Computed values

[r²SCAN] CuSe (copper monoselenide) (space group Fm-3m): volume = 17 Å3/atom [experimental value: CuSe (P63/mmc): volume 19.31 Å³/atom (diffraction)]